| Crystal | Space group | Case | observed | Theory | Volume per atom [Å³/atom] |
|---|---|---|---|---|---|
| TaC | P63/mmc | at 10 GPa | TaC (Fm-3m) at ambient pressure: volume 11.04 Å³/atom (diffraction) | PET-MAD-S 1.6 (machine-learned potential) | 10.7 |